Within r2SCAN+rVV10, orthorhombic TaNb$_{3}$Pt$_{4}$In$_{3}$Ga in #23 is found to have a magnetization M of 0.00 μ_B/atom.
Zinc substituting for aluminum (ZnAl) in tetragonal CuAlI$_{4}$ in #82 was studied in the study of a defect (r2SCAN, against HSE06's band edges), where its formation energy of the defect with the Fermi level at mid-gap, under growth conditions that favour it equals 0.13 eV.
tetragonal MnAlN$_{2}$ in #122 was studied in r2SCANh (remark: the magnetic order is undecided), where its magnetization M equals 0.00 μ_B/atom.
Within r²SCAN, monoclinic Al$_{5}$Si$_{18}$C$_{20}$PN$_{4}$ (010) in #6 is found to have a surface formation energy of 3.12 J/m2.
Within the study of a defect (r2SCAN, against HSE06's band edges), the hydrogen interstitial (H$_{\mathrm{i}}$) in tetragonal CuBe$_{2}$GaTe$_{4}$ in #121 is found to have a formation energy of the defect with the Fermi level at mid-gap, under growth conditions that favour it of 1.80 eV.
Within r²SCAN, a neutral vacancy on the cobalt sublattice (VCo) in orthorhombic Mn$_{5}$Co$_{6}$Si in #71 (μ_Co at the Co-rich limit) is found to have a defect formation energy of 2.23 eV.
Within HSE06, trigonal Si$_{3}$O$_{3}$(PO$_{4}$)$_{2}$ in #165 is found to have a calculated smallest direct gap of 7.48 eV.
Within r2SCAN+rVV10, AgCuSc2O4 in R-3m is found to have a bulk modulus of 146 GPa.
CaPaSb₂ in I4₁/amd, no. 141 was studied in r²SCAN, where its ΔH$_{f}$ equals -0.94 eV per atom.
Within r2SCAN+rVV10, hexagonal SrAu$_{2}$ in #191 is found to have a volume of 24.8 Å3/atom. As measured, SrAu2 (Imma) has a volume of 24.15 Å³/atom (diffraction).
Within r2SCAN+rVV10, tetragonal Hf$_{4}$ZnPb$_{2}$ in #139 is found to have a magnetization M of 0.00 μ_B/atom.
Within r²SCAN, tetragonal La$_{2}$Fe$_{14}$B in #136 is found to have a shear modulus of elasticity of 60 GPa and a Young's modulus of 155 GPa.
spinel CdSc$_{2}$Se$_{4}$ (111) was studied in r²SCAN, where its surface formation energy equals 0.68 J/m2.
Within r²SCAN, orthorhombic TiW$_{2}$O$_{6}$ (310) in #60 is found to have a surface formation energy of 1.27 J/m2.
Within r2SCAN+rVV10, cubic Cu$_{6}$Ge$_{4}$Si$_{6}$P$_{12}$S in #217 is found to have a magnetization M of 0.00 μ_B/atom.
orthorhombic Nd$_{2}$NiIn in #63 was studied in a learned potential, on a structure that the potential relaxed and DFT didn't, where its V$_{MLIP}$ (MLIP-relaxed geometry, not DFT-relaxed) equals 24.51 Å3/atom, its E$_{f}$ (MLIP energy and geometry, not DFT-relaxed) equals -0.445 eV per atom and its ΔE$_{MLIP}$ vs. competing phases (MLIP-relaxed, not DFT-relaxed) equals 45 meV atom⁻¹.
hexagonal ScNi$_{6}$Ge$_{4}$ in #187 was studied in r²SCAN, where its bulk modulus equals 169 GPa.
rhombohedral ordered In$_{1.75}$Ga$_{0.25}$O$_{3}$ in #148 was studied in the study of doping limits (r2SCAN, against HSE06's band edges), where its p-type dopability limit above the valence band edge equals 1.13 eV and its n-type doping limit (E$_{CBM}$ − E$_{F}$) equals -2.00 eV.
Lu2S3 in R-3m was studied in HSE06, where its calculated smallest direct gap equals 3.60 eV and its calculated electronic band gap E$_{g}$ with SOC included equals 2.98 eV. In experiments on Lu2S3 (R-3c), the band gap is 3.44 eV (295 K, optical absorption edge).
Within r²SCAN, monoclinic K$_{8}$Zn$_{11}$GeS$_{16}$ in #5 is found to have a D$_{calc}$ of 3.21 g/cm^3, a formation energy ΔE$_{cp}$ relative to the most competing phases of 40 meV atom⁻¹ and a cohesive energy E$_{c}$ of 3.15 eV per atom.
Within r2SCAN+rVV10, orthorhombic KZr$_{2}$Se$_{4}$ in #63 is found to have a magnetization M of 0.00 μ_B/atom.
trigonal LiRu in #164 was studied in r²SCAN, where its D$_{calc}$ equals 5.98 g/cm^3, its cohesive energy E$_{c}$ equals 3.86 eV per atom and its N(E$_{F}$) equals 0.615 per eV per atom.
Within r²SCAN, the (113) surface of TiWFe4Al2 in P4/mmm (no spin) is found to have a surface formation energy of 3.41 J/m2.
trigonal Sr$_{9}$O$_{8}$S in #164 was studied in r²SCAN, where its shear modulus of elasticity equals 55 GPa and its Young's modulus equals 136 GPa.
orthorhombic FeHfO$_{3}$ in #62 was studied in r2SCAN+U, where its magnetization M equals 0.00 μ_B/atom.
The (100) surface of WRh4Zn3 in P4/mmm was studied in r²SCAN (remark: on the RhZn side of (100), next to Rh), where its E$_{a}$(H$_{2}$* dissociation, r2SCAN) equals 0.04 eV, its r2SCAN final-state (FS) energy of H$_{2}$ split into neighbouring adsorbates equals -0.73 eV and its DFT-r2SCAN transition-state energy for bond cleavage in H$_{2}$ equals -0.60 eV.
Within HSE06, hexagonal Lu$_{2}$AgCuO$_{4}$ in #187 is found to have a calculated VBM–CBM gap of 3.11 eV.
Within r²SCAN, Zr in Fm-3m is found to have a magnetization M of 0.00 μ_B/atom.
Within the study of a defect (r2SCAN, against HSE06's band edges), iron substituting for aluminum (FeAl) in rhombohedral AlTiPN$_{4}$ in #146 is found to have a formation energy of the defect with the Fermi level at mid-gap, under growth conditions that favour it of 2.72 eV.
A neutral Pt vacancy in TaPt5Al in P4/mmm (Pt-rich) was studied in r²SCAN, where its defect formation energy equals 1.54 eV.
orthorhombic HgGaS$_{2}$Cl in #36 was studied in r2SCAN+rVV10, where its magnetization M equals 0.00 μ_B/atom.
Within HSE06, triclinic K$_{12}$(AsO$_{5}$)(AsO$_{4}$)$_{3}$ in #1 is found to have a calculated VBM–CBM gap of 4.70 eV.